Calculated properties

Calculations on ordered Ga$_{0.5}$Al$_{0.5}$BO$_3$ (Cc, #9) with r2SCAN yield a total magnetic moment per atom of 0.00 μ_B/atom.
With r2SCAN+rVV10, we obtain for ordered Mg$_{0.9375}$Zn$_{0.0625}$O (Im$\bar{3}$m, #229) a total magnetic moment per atom of 0.00 μ_B/atom.
With r2SCAN, we obtain for kagome Fe$_3$Sn$_2$ a total magnetic moment per atom of 1.47 μ_B/atom. In the lab, it shows a net moment of 1.18 μB/atom (roughly, at 5 K).
Calculations on Hf$_9$TiSnO$_{21}$ (P$\bar{1}$, #2) with r2SCAN yield a total magnetic moment per atom of 0.00 μ_B/atom.
With r2SCAN, we obtain for Ba$_3$TiO$_5$ (P4/ncc, #130) a total magnetic moment per atom of 0.00 μ_B/atom.
Calculations on La$_7$BiO$_{12}$ (R$\bar{3}$, #148) with r2SCAN+rVV10 yield a total magnetic moment per atom of 0.00 μ_B/atom.
With r2SCAN+rVV10, we obtain for Ba$_5$Ru$_2$O$_9$I$_2$ (P6$_3$/mmc, #194) a total magnetic moment per atom of 0.00 μ_B/atom.
Calculations on Rh2O3(III)-type indium oxide with r2SCAN+rVV10 yield a total magnetic moment per atom of 0.00 μ_B/atom.
With r2SCAN, we obtain for WMoB2 (Pmc21) a total magnetic moment per atom of 0.00 μ_B/atom.
Calculations on Cs$_2$Mg$_2$PtTiSb$_2$O$_{12}$ (P$\bar{1}$, #2) with r2SCAN yield a total magnetic moment per atom of 0.00 μ_B/atom.
Calculations on Sr$_{21}$Eu$_2$O$_{24}$ (P2/m, #10) with r2SCAN (remark: the magnetic order is undecided) yield a total magnetic moment per atom of 0.26 μ_B/atom.
With r2SCAN, we obtain for AuAs (P4$_2$/mmc, #131) a total magnetic moment per atom of 0.00 μ_B/atom.
Calculations on Ti5Se4 (I4/m) with r2SCAN (remark: the magnetic order is undecided) yield a total magnetic moment per atom of 0.00 μ_B/atom.
Calculations on ordered Al$_2$Ge$_{4.5}$Si$_{0.5}$O$_{13}$ (P$\bar{1}$, #2) with r2SCAN+rVV10 yield a total magnetic moment per atom of 0.00 μ_B/atom.
With r2SCAN, we obtain for ordered Ta$_{1.5}$Nb$_{0.5}$Si (Fmm2, #42) a total magnetic moment per atom of 0.00 μ_B/atom.
Calculations on Mg$_3$In$_2$Si$_3$O$_{12}$ (Pnma, #62) with r2SCAN yield a total magnetic moment per atom of 0.00 μ_B/atom.
With HSE06, we obtain for Ti$_2$GeO$_6$ (Pnnm, #58) a total magnetic moment per atom of 0.00 μ_B/atom.
With r2SCAN+rVV10, we obtain for HgBe7Te8 (Cm) a total magnetic moment per atom of 0.00 μ_B/atom.
Calculations on Au$_8$Ge$_5$P$_{11}$ (P1, #1) with r2SCAN yield a total magnetic moment per atom of 0.00 μ_B/atom.
Calculations on ordered Ba$_{0.625}$Ca$_{0.375}$Te (R$\bar{3}$m, #166) with r2SCAN+rVV10 yield a total magnetic moment per atom of 0.00 μ_B/atom.
With r2SCAN, we obtain for Hf4Ti10N15 (P4/n) a total magnetic moment per atom of 0.00 μ_B/atom.
Calculations on SrHf(BO$_3$)$_2$ (R$\bar{3}$c, #167) with r2SCAN+rVV10 yield a total magnetic moment per atom of 0.00 μ_B/atom.
With r2SCAN, we obtain for Hf$_2$Ru$_5$Ga$_2$ (P3m1, #156) (remark: the magnetic order is undecided) a total magnetic moment per atom of 0.00 μ_B/atom.
Calculations on Ac2B15 (R-3m) with r2SCAN yield a total magnetic moment per atom of 0.00 μ_B/atom.